DFT results

InGaSTe (space group Pmn21), (100) surface, 4.1 Å film | LDA | E_vac − E_CBM 5.0 eV
monoclinic HfO2 (space group P21/c), (010) surface, 7.7 Å film | PBE | E_vac − E_CBM 1.3 eV [experiment: HfO2 (phase not stated): electron affinity = 2.7 eV]
B1 scandium nitride(001), 4.5 Å film | r2SCAN | E_vac − E_CBM 2.6 eV
rutile tin dioxide(100), 9.6 Å film | PBE+D3(BJ) | E_vac − E_CBM 6.5 eV [experiment: SnO2 (P42/mnm): electron affinity = 4.9 eV]
hexagonal ScH2Cl(11-20) (space group P6/mmm), 7.1 Å film | r2SCAN | E_vac − E_CBM 4.1 eV
trigonal InGaSSe (space group P3m1), two-dimensional crystal, 4 layers | PBE+D3(BJ) (remark: doubtful) | E_vac − E_CBM 5.4 eV
alpha-gallium nitride(10-10), 8.4 Å film | PBE | E_vac − E_CBM 4.2 eV [experiment: electron affinity = 4.06 eV ((10-10) face, scanning tunnelling spectroscopy in vacuum)]
orthorhombic Sn3ZnO4 (space group Pmm2), two-dimensional crystal, 2 layers | LDA (remark: doubtful) | E_vac − E_CBM 3.6 eV